orthorhombic Ag₄AuIn (100) surface [Cmmm, #65], film thickness 4.1 Å
functional: DFT-HSE06
remark: doubtful: the k-mesh, or the interpolation on it, may be too coarse
work function Φ: 4.14 eV

orthorhombic HfNiSi₃ (100) surface [Cmmm, #65], film thickness 7.7 Å
functional: DFT-HSE06
work function Φ: 4.54 eV

cubic AuCuSn (110) surface [F4̄3m, #216], film thickness 10.7 Å
functional: HSEsol
remark: doubtful
N(E) within ~0.2 eV of EF: 0.332 states/eV per atom

monoclinic Ba₂CaMoO₆ [C2/m, #12], neutral O monovacancy (5-fold site), 30-atom host supercell
functional: DFT-r2SCAN
remark: doubtful
total spin moment per cell: 2 μB

monoclinic zinc metavanadate [C2, #5]
functional: DFT-HSE06
median energy of optical excitations: 7.218 eV

trigonal CoCu₉Sb₂ [P3̄m1, #164]
functional: DFT-r2SCAN
total magnetic moment per atom: 0.18 μB per atom

tetragonal GeK₂MgS₄ (100) surface [I4̄2m, #121], film thickness 7.6 Å
functional: DFT-HSE06
conduction band minimum below the vacuum level: 2.80 eV

rhombohedral Ag₆Cu (112̄0) surface [R3̄, #148], film thickness 11.2 Å
functional: DFT-r2SCAN
mean distance to the closest neighbouring atom: 2.756 angstrom
separation of the film's two opposite outermost atomic planes: 10.47 angstrom
shortest interatomic contact: 2.724 angstrom

HfTaNb [I4mm], (100) surface, 8.4 Å film
functional: DFT-PBEsol
N(E) within ~0.2 eV of EF: 1.281 states/eV per atom

orthorhombic Mo₆NbTa₂W₃ (001) surface [Immm, #71], film thickness 6.7 Å
functional: DFT-r2SCAN
work function Φ: 4.74 eV

Ga3BN3P [P3m1], neutral B-on-P antisite, 32-atom cell
functional: DFT-HSE06
remark: doubtful
total spin moment per cell: 0.222 μB
largest atomic spin magnetic moment: 0.061 μB

rhombohedral AlGa₄In₃N₈ [R3m, #160], Pb dopant on an In site (site 2 of 3), 1 out of 9
functional: PET-OMat-S+D3(BJ) (machine-learned potential)
ΔE_sub: 2.03 eV

tetragonal CaCoIrSi₂ [I4̄m2, #119], neutral Ca on the Ir site, vs. pure elements, 25 atoms/cell
functional: DFT-HSE06
remark: doubtful: it includes the strain energy of another functional's geometry
defect formation energy: 5.60 eV

tetragonal ordered In₀.₇₅Al₀.₂₅As [I4̄2m, #121], Te dopant on an As site, 1 out of 16
functional: DFT-r2SCAN
unit cell dimension a: 6.055 angstrom
c-axis length: 12.06 angstrom
average distance from the impurity site to the 4 nearest atoms: 2.848 angstrom
relative change in mean atomic volume: 2.647 %

rhombohedral AuInPd₂Sc₄ (112̄0) surface [R3̄m, #166], film thickness 4.7 Å
functional: MACE-MPA-0 (machine-learned potential)
surface energy γ: 0.93 J/m^2

orthorhombic nickel(II) metavanadate (010) surface [Amm2, #38], film thickness 5.3 Å
functional: DFT-r2SCAN
surface energy γ: 0.47 J/m^2

rhombohedral AuF₆Rb [R3̄, #148]
functional: HSEsol
computed max. energy gap near EF: 4.500 eV
computed energy separation between the highest filled and lowest empty states: 4.500 eV

hexagonal Au₃Hf₃Ir₂ [P6̄2m, #189], neutral Ir monovacancy, vs. pure elements, 24 atoms/cell
functional: DFT-PBEsol
remark: doubtful
defect formation energy: 1.90 eV

trigonal HfMoN₄Zr₂ [P3m1, #156], Nb dopant on a Hf site, 1 out of 4
functional: DFT-r2SCAN
unit cell dimension a: 3.078 angstrom
c-axis length: 11.05 angstrom
average distance from the impurity site to the 6 nearest atoms: 2.254 angstrom
relative change in mean atomic volume: -0.567 %

monoclinic N₆Zn [C2, #5], C dopant on a N site (site 6 of 8), with 8.33% carbon
functional: LAK
total spin moment per cell: 1 μB
largest atomic spin magnetic moment: 0.493 μB

cubic C₃Sc₄ [I4̄3d, #220], Cd dopant on a Sc site, 1 out of 16
functional: DFT-r2SCAN
unit cell dimension a: 7.211 angstrom
average distance from the impurity site to the 3 nearest atoms: 2.329 angstrom
relative change in mean atomic volume: 0.243 %

epsilon-indium(II) selenide [P6̄m2, #187]
functional: HSE06+D3(BJ)
computed max. energy gap near EF: 1.141 eV
computed energy separation between the highest filled and lowest empty states: 1.141 eV
lab value: band gap = 1.31 eV (4 K, near-band-edge photoluminescence peak)

Ni2CuAl [I4/mmm], (100) surface, 9.3 Å film
functional: DFT-r2SCAN
surface energy γ: 2.24 J/m^2

tetragonal Si₂Ta₂Zr (101) surface [P4/mbm, #127], film thickness 9.3 Å
functional: DFT-r2SCAN
N(E) within ~0.2 eV of EF: 0.553 states/eV per atom

TiV5W6 [Immm], (001) surface, 6.5 Å film
functional: DFT-r2SCAN
mean distance to the closest neighbouring atom: 2.633 angstrom
separation of the film's two opposite outermost atomic planes: 4.363 angstrom
shortest interatomic contact: 2.607 angstrom

rhombohedral AgIrLa₂ (101̄0) surface [R3̄m, #166], film thickness 12.1 Å
functional: SevenNet-0 (machine-learned potential)
remark: doubtful: the cells may differ in a second way, such as a distortion that only some of them made, so their differences needn't come from the stated change
surface energy γ: 0.54 J/m^2

trigonal Al₂InPSb₂ (112̄0) surface [P3m1, #156], film thickness 8.5 Å
functional: DFT (LDA)
ionization energy: 5.09 eV

hexagonal HfMoN₃Zr [P6₃mc, #186], C dopant on a N site (next to 3 Hf and 3 Mo), 1 out of 24
functional: DFT-PBEsol
N(E) within ~0.4 eV of EF: 0.439 states/eV per atom

tetragonal CsOS₂V₂ [P4/mmm, #123], Mn dopant on a vanadium site, 1 out of 8
functional: DFT-r2SCAN
N(E) within ~0.4 eV of EF: 0.260 states/eV per atom
spin polarisation near the Fermi level: -18.35 %
total spin moment per cell: 1.974 μB
largest atomic spin magnetic moment: 4.034 μB

tetragonal CaGeIr₂Ti [I4̄m2, #119], neutral Ti on the Ca site, 25-atom host supercell
functional: DFT-HSE06
N(E) within ~0.4 eV of EF: 0.482 states/eV per atom

tetragonal Al₇SiSr₂ [P4̄m2, #115]
functional: DFT (LDA)
N(E) within ~0.4 eV of EF: 0.321 states/eV per atom

SrPb2Te3 [P-3m1], (11-20) surface, 4.6 Å film
functional: DFT-HSE06
surface energy γ: 0.25 J/m^2